DFT results

CHGNet 0.3.0 (machine-learned potential) predicts that MgBe2P2 [P-3m1] has a VRH shear modulus G of 17.70 GPa, an E_Hill of 38.94 GPa, an elastic constant C11 of 62.57 GPa, an elastic constant C12 of -11.11 GPa, an elastic constant C13 of -7.28 GPa and an elastic constant C33 of 73.20 GPa.
PBE+D4 gives CdZn4S5 [I-4m2] an electron effective mass m* of 0.16 mₑ.
PET-OMat-S (machine-learned potential) gives NaNbO3 (sodium niobate) [R3m, no. 160] an atomic volume of 13.1 A^3/atom. In the lab, NaNbO3 (Pbcm) shows a volume of 11.88 Å³/atom (diffraction).
DFT-PBE predicts that NdNiGe [Pnma, no. 62] (remark: 4f levels left out) has a theoretical E_CBM − E_VBM over the mesh k-points only (may exceed the true E_g, taken as 0 if below 0.1 eV) of 0.00 eV.
DFT-PBE predicts that SmAgGa3 [I-4m2] (on the lattice of SmCuGa3) has a magnetic moment per atom of 1.16 μB per atom.
DFT-PBE predicts that CsRbSnI6 [P4/nmm, no. 129] (remark: doubtful: it includes the strain energy of another functional's geometry) has a ΔE_f of -1.05 eV atom⁻¹.
MS2 gives Pd4Au3Ag2In3 [P-3m1, no. 164] an average DOS within approximately ±0.4 eV of the Fermi level of 0.337 states/eV per atom.
PBE+U gives VAsO5 [P21/c] a ΔE_f of -1.94 eV atom⁻¹.
DFT-PBEsol predicts that Ca4PSbO [I4mm, no. 107] has a theoretical minimum direct energy gap of 1.220 eV.
DFT (r2SCAN) predicts that hexagonal zinc sulphide (starting from the wurtzite structure) (remark: doubtful: it includes the strain energy of another functional's geometry) has a relative energy E_rel (reference: P63mc structure) of 1.66 meV atom⁻¹.
DFT-PBE gives ordered Nb0.5Ta0.5 [Cmmm, no. 65] (keeping the NbW lattice) a mean distance to the closest neighbouring atom of 2.797 Å and a mean bond length between the Ta site and its 8 nearest neighbours of 2.803 Å.
DFT (r2SCAN) predicts that L10 PdNi [P4/mmm] has a magnetic moment per atom of 0.60 μB per atom.
DFT-PBE gives Co2NiAgAl4 [Pmmm, no. 47] (-0.5% strain applied along the [100] axis) an average DOS within approximately ±0.2 eV of the Fermi level of 0.391 states/eV per atom, a spin polarisation of the electronic states near the Fermi level of 2.43 % and a maximum atom-resolved spin moment of 0.596 μB.
DFT (r2SCAN) gives Ba2FeNbO6 [P4/mmm] (remark: not the ground state) an average DOS within approximately ±0.2 eV of the Fermi level of 0.144 states/eV per atom, a spin polarisation of the electronic states near the Fermi level of -51.25 % and a maximum atom-resolved spin moment of 3.996 μB.
DFT-PBEsol gives Ag2CuSn [Pm, no. 6] a minimum first-shell coordination distance d_min of Cu of 2.703 Å and a distance from copper to the furthest atom in its first coordination sphere of 3.055 Å.
DFT-PBE predicts that ordered Zr0.5Ti0.5O2 [C2, no. 5] has an atomic volume of 26.9 A^3/atom.
PET-OMat-S (machine-learned potential) predicts that Mg3ZnSSe3 [R3m, no. 160] has a bulk modulus K of 49 GPa.
DFT-PBEsol gives VTaC2 [R-3m] an atomic volume of 10.0 A^3/atom.
GFN1-xTB (tight binding) predicts that Si2CGe [P3m1, no. 156] has an average DOS within approximately ±0.2 eV of the Fermi level of 0.051 states/eV per atom.
MACE-MPA-0+D3(BJ) (machine-learned potential) gives CsLiTa2O6 [Amm2, no. 38] a ΔE_f of -2.71 eV atom⁻¹.
DFT-PBEsol predicts that Ni3Sn [Fm-3m, no. 225] has a lowest ω_opt(Γ) (< 0 if imaginary) of 165.5 1/cm.
AM05 predicts that CuAl [Pm-3m, no. 221] (keeping the NiAl lattice) (remark: without LO-TO splitting) has a top zone-centre optical mode of 313 1/cm.
PET-MAD-S 1.6 (machine-learned potential) predicts that In4NPAs2 [R3m, no. 160] has a bulk modulus K of 68 GPa.
DFT (LDA) gives CdAuSb [P4/nmm] an average DOS within approximately ±0.4 eV of the Fermi level of 0.328 states/eV per atom.
DFT-PBE predicts that In10GaPb [C2] has an atomic volume of 27.4 A^3/atom.
hybrid DFT (HSE06) predicts that AlBAs2 [P-6m2, no. 187] has a theoretical band gap of 0.00 eV.
hybrid DFT (HSE06) gives ordered In0.5Al0.5P [P-4m2, no. 115] (ε = +2% along [001], all other strain components zero) a theoretical band gap of 2.27 eV. Measurements on In0.5Al0.5P (zincblende random alloy, F-43m) find a smallest direct gap of 2.6 eV (film, low-temperature optical absorption).
DFT-PBE gives Mo6C5 [C2/m, no. 12] (under biaxial strain of +1.6% in the (001) plane) an atomic volume of 11.6 A^3/atom.
DFT (r2SCAN) gives Pb5Ge11 [P3m1, no. 156] (under biaxial strain of +2% in the (0001) plane) an average DOS within approximately ±0.4 eV of the Fermi level of 0.155 states/eV per atom, an energy relative to the unstrained structure of 6.784 meV atom⁻¹ and a mean in-plane stress σ_∥ (positive = tensile) of 1.998 GPa.
PET-OMAD-S (machine-learned potential) predicts that Pb2MgBr6 [P-3m1, no. 164] has an elastic constant C11 of 38.52 GPa, an elastic constant C12 of 31.96 GPa, an elastic constant C13 of 30.17 GPa, an elastic constant C33 of 44.22 GPa and an elastic constant C44 of 16.55 GPa.
DFT-PBE predicts that TaSbO5 [I4mm, no. 107] has a theoretical minimum direct energy gap of 1.499 eV.
AM05 predicts that WTi3O8 [C2/m] has an average DOS within approximately ±0.4 eV of the Fermi level of 0.552 states/eV per atom.